First-principles data

Within r2SCAN+rVV10, trigonal Se (P3221) (-1.5% uniaxial strain along [11-20]) (remark: doubtful: it relaxed to a cell whose proportions differ from the given one's by over 8%) is found to have a volume of 26.7 A^3/atom. As measured, unstrained Se (P3221) has a volume of 27.10 Å³/atom (diffraction).
Nb (columbium) (at 4 GPa) was studied in MACE-MPA-0 (machine-learned potential), where its volume equals 17.8 A^3/atom. In the lab, Nb (Im-3m) at ambient pressure shows a volume of 18.56 Å³/atom (diffraction).
tetragonal Y2PtZn (P4/mmm, #123) (+1% biaxial strain in the (001) plane) was studied in SevenNet-l3i5 (machine-learned potential), where its lowest zone-centre optic mode frequency (negative when imaginary) equals 66.72 1/cm.
Within WC, a two-dimensional crystal of CuCl2 (copper dichloride) (-1.5% uniaxial strain in its plane, at right angles to a shortest lattice vector) is found to have a highest spin magnetic moment among all atomic sites of 0.057 Bohr magnetons.
tetragonal InAlSb2 (P-4m2, #115) (-1.5% biaxial strain in the (001) plane) was studied in HSE06@PBE, where its calculated energy gap equals 0.92 eV.
orthorhombic Ag5CuGaSn (Pmm2, #25) (at 5 GPa) was studied in revPBE, where its average DOS within approximately ±0.2 eV of the Fermi level equals 0.270 states/eV per atom.
monoclinic AgB3P3 (Pm, #6) was studied in rSCAN, where its average DOS within approximately ±0.2 eV of the Fermi level equals 0.170 states/eV per atom.
Within revPBE, rhombohedral CuAl (R-3m, #166) (remark: doubtful) is found to have a mean carrier speed at the Fermi energy of 8.809 10⁵ m/s.
Within r2SCAN+D3(BJ), rhombohedral In2Te3 (indium sesquitelluride) (R-3m, #166) (at 4.5 GPa) is found to have an average DOS within approximately ±0.2 eV of the Fermi level of 0.215 states/eV per atom.
B2 MgAg was studied in rVV10 (remark: without LO-TO splitting), where its top zone-centre optical mode equals 196 1/cm.
hexagonal MoC (molybdenum monocarbide) (P63mc, #186) was studied in SevenNet-l3i5 (machine-learned potential), where its volume equals 12.2 A^3/atom.
MnFeCo3Ni3 (P4mm) (+1.5% biaxial strain in the (001) plane) was studied in GGA-PBEsol, where its lattice parameter a equals 3.536 Å, its lattice parameter c equals 6.845 Å, its volumetric mass density equals 8.999 g cm⁻³, its mean nearest-neighbor separation equals 2.444 Å, its shortest Co–neighbor distance in the first coordination shell equals 2.421 Å and its longest center-to-vertex distance in the Co coordination polyhedron equals 2.500 Å.
Within r2SCAN+rVV10, hexagonal WMoTe4 (P-6m2, #187) is found to have a G_VRH of 30.89 GPa, a Hill-averaged Young's modulus of 73.75 GPa, a c11 of 133.2 GPa, a c12 of 30.48 GPa and a c13 of 11.83 GPa.
tetragonal Zr2Ag (I4/mmm, #139) was studied in r²SCAN (remark: without LO-TO splitting), where its top zone-centre optical mode equals 203 1/cm.
Within GGA-PBE, AuAg2Sb2 (P-3m1) (at 2 GPa) is found to have a lattice parameter a of 3.203 Å, a lattice parameter c of 24.14 Å, a volumetric mass density of 10.16 g cm⁻³, a mean nearest-neighbor separation of 2.950 Å and an avg. 1NN shell distance (Ag site) of 3.068 Å.
monoclinic Mg2Nb2CrO8 (C2/c, #15) was studied in PBE+U, where its highest spin magnetic moment among all atomic sites equals 3.670 Bohr magnetons.
Within r²SCAN, orthorhombic Li2CuO2 (dilithium cuprate) (Immm, #71) is found to have a lattice parameter a of 2.859 Å, a unit-cell parameter b of 3.661 Å, a lattice parameter c of 9.256 Å, a volumetric mass density of 3.752 g cm⁻³ and a mean nearest-neighbor separation of 1.937 Å. Experimentally, Li2CuO2 (Immm) has a = 2.863, b = 3.662, c = 9.393 Å (diffraction, on the paper's own axes) and a density of 3.68 g/cm³ (single crystal, X-ray diffraction).
tetragonal GeMgSeTe (P4/mmm, #123) was studied in PET-OMAD-S (machine-learned potential), where its G_VRH equals 34.53 GPa, its Hill-averaged Young's modulus equals 86.37 GPa, its c11 equals 98.12 GPa, its c12 equals 52.91 GPa, its c13 equals 20.26 GPa and its c33 equals 136.4 GPa.
hexagonal TlGaSeTe (P63mc, #186) was studied in r2SCAN+D3(BJ), where its heat of formation equals -0.29 eV per atom.
A two-dimensional crystal of Bi4Te3Se3 was studied in PBE0@PBE, where its calculated lowest direct band-gap energy E_dir equals 2.362 eV.
Ga5InN6 (P3m1) was studied in r²SCAN (remark: doubtful: it includes the strain energy of another functional's geometry), where its heat of formation equals -0.51 eV per atom.
LaScAl2O6 (P4/mmm) was studied in GGA-PBE, where its volumetric mass density equals 5.340 g cm⁻³, its mean nearest-neighbor separation equals 2.015 Å, its lattice parameter a equals 5.284 Å, its lattice parameter c equals 3.718 Å and its ⟨d⟩ from the Sc site to its 12 NNs equals 2.613 Å.
Within WC, SiO2 (C2) is found to have a volume of 17.0 A^3/atom. In experiments on SiO2 (P3221), the volume is 12.55 Å³/atom (diffraction).
Within r2SCAN+D3(BJ), rhombohedral In4AlAs5 (R3m, #160) (remark: doubtful: it includes the strain energy of another functional's geometry) is found to have a heat of formation of -0.40 eV per atom.